ScAlSi (space group P6̄2m) by r²SCAN → volume 17.1 Å³ per atom
Ba₃Sc₂Cr₂As₂O₅ (space group I4/mmm) by r²SCAN → energy of formation -2.51 eV per atom
Y₅Pb₃ (space group P6₃/mcm), (101̄2)-oriented surface by r²SCAN → surface energy 1.02 J/m²
Gd₃AlO₆ (space group Cmc2₁) by r²SCAN+rVV10 → calculated band gap 4.42 eV
Mg3Ga2S6 (space group R3), temperature: 300 by HSE → lattice thermal conductivity along c at 300 K by the Boltzmann equation in HSE06 6.20 W/(m K)
BaZn(BO₃)F (space group P6̄) by r²SCAN, for one domain at 0 K → size of the longitudinal piezoelectric coefficient d along c 0.0 pC/N
titanite-type CaAlSiO₄F by r²SCAN → energy of formation -3.44 eV per atom [experiment: formation enthalpy -2728 kJ/mol, or -3.534 eV/atom (298.15 K, thermodynamic retrieval using the calorimetric entropy)]
BaCaSn (space group Pnma) by r²SCAN → bulk modulus 30 GPa
HfW₂O₈ (space group C2/c) by r²SCAN+rVV10 → volume 12.6 Å³ per atom
TiNb4Mo3 (space group P4/mmm), (214) surface by r²SCAN → work function 3.81 eV
SrCa₂(PO₄)₂ (space group R3̄) by HSE → calculated least direct gap 7.78 eV, density 3.82 g/cm³, energy above competing phases 28 meV/atom
stannite Cu2ZnSiTe4 (space group I-42m) by Boltzmann equation in r²SCAN → ratio of the best direction's lattice thermal conductivity to the worst's at 300 K by the Boltzmann equation in r2SCAN 1.26, lattice thermal conductivity in its worst direction at 300 K by the Boltzmann equation in r2SCAN 7.30 W/(m K), mean width of the phonons, as a share of their frequency, in r2SCAN at 300 K 1.0 %, mean lattice thermal conductivity at 300 K by the Boltzmann equation in r2SCAN 8.56 W/(m K)
K₃LiIrO₄ (space group C2/c) by r²SCAN (remark: without scattering by spins) → lattice thermal conductivity along a at 300 K by the Boltzmann equation in r2SCAN 1.96 W/(m K), lattice thermal conductivity along b at 300 K by the Boltzmann equation in r2SCAN 1.05 W/(m K), lattice thermal conductivity along c at 300 K by the Boltzmann equation in r2SCAN 1.52 W/(m K), mean lattice thermal conductivity with one isotope of each element at 300 K by the Boltzmann equation in r2SCAN 1.57 W/(m K), lattice thermal conductivity in its best direction at 300 K by the Boltzmann equation in r2SCAN 2.19 W/(m K)
BaAu₄Ga₄ (space group I4/m) by phonons alone in r²SCAN, at 300 K → mean free path of electrons at 300 K in r2SCAN 9.9 nm
Sr₂Mg₁₆In (space group R3m) by anisotropic Eliashberg theory in r²SCAN → superconducting temperature by anisotropic Eliashberg theory in r2SCAN, with any correction for spin-orbit coupling 0.0 K
Mn₆AlSi (space group C2/m), wavelength: 633, thickness: 10 by r²SCAN → yellowness b* 2, chroma C* 2, share of sunlight that a flat surface absorbs 43 %, transmittance of daylight through a film 10 nm thick 20 %, width of the hyperbolic range of photon energy 0.00 eV, contrast of the reflectance between polarisations at 633 nm 4 points
pyrochlore Y₂Ge₂O₇ (space group Fd3̄m) by r²SCAN → density 5.90 g/cm³, energy above competing phases -54 meV/atom, cohesive energy 6.09 eV/atom
Cu₂HgGeTeSe₃ (space group Cm) by r²SCAN → electron-phonon coupling λ with 0.1 holes per atom in r2SCAN 0.27, logarithmic mean energy of the phonons that couple with 0.1 holes per atom in r2SCAN 9.2 meV, superconducting temperature by anisotropic theory with 0.1 holes per atom in r2SCAN 0.0 K, superconducting temperature with 0.1 holes per atom in r2SCAN 0.0 K
La₃InTe₆ (space group P2₁/m) by r²SCAN+rVV10 → calculated band gap 0.84 eV
InGeTe₃ (space group P3̄1m) by vdW-DF-cx → net moment 0.00 μB per atom
YTa₂Al₄ (space group I4/mmm) by r²SCAN → shear modulus 90 GPa, Young's modulus 219 GPa
B2 CoAl (space group Pm-3m) by r²SCAN → largest atomic moment 0.59 μB, magnetisation 0.00 T, size of the spin polarisation at Fermi level 0.00 %, lead of parallel spins over the best other order -21 meV per magnetic atom
Hf₄MoIr₃ (space group I4/mmm) by the Boltzmann equation for a metal (on r²SCAN's electron-phonon coupling, with PBEsol's spin-orbit correction) → mean free path of electrons at 300 K in r2SCAN, with any correction for spin-orbit coupling 9.1 nm, phonon-limited resistivity at 300 K in r2SCAN, with any correction for spin-orbit coupling 22.84 μΩ cm, resistivity at 300 K of a square wire 8 nm wide in r2SCAN, with any correction for spin-orbit coupling 35.9 μΩ cm, Drude lifetime of the electrons at 300 K in r2SCAN, with any correction for spin-orbit coupling 11.8 fs, ratio of the highest to the lowest resistivity by direction 1.76, phonon-limited resistivity at 300 K along the best direction 19.56 μΩ cm
LiTa₂Se₄ (space group P3̄m1), (0001)-oriented surface by r²SCAN+rVV10 → surface energy 0.20 J/m²
TaRuP (space group Pnma) by r²SCAN → energy of formation -0.84 eV per atom
La₃AlO₆ (space group Cmc2₁) by HSE → lattice thermal conductivity in HSE06 at 300 K in the best direction 3.77 W/(m K)
BiRhO₃ (space group Pnma) by HSE → calculated least direct gap 1.98 eV
AuAlTe₂ (space group Ibam) by a fit to the RPA's screening (on r²SCAN's bands) → inverse range of the screening 1.19 Å⁻¹
TaNiGe (space group Pnma) by r²SCAN, from the optical spectrum → plasma energy of the free electrons 2.92 eV
Ba₃Pb₂(BO₃)₃Cl (space group C222₁) by r²SCAN, static, by perturbation theory → largest static d for like polarisations 1.12 pm/V, powder-averaged static d 0.82 pm/V
Ruddlesden–Popper Sr3Ti2O7 (space group I4/mmm) by r²SCAN → density 5.05 g/cm³, energy above competing phases -2 meV/atom, cohesive energy 6.28 eV/atom
Sr₃(BO₃)₂ (space group R3̄c) by HSE → net moment 0.00 μB per atom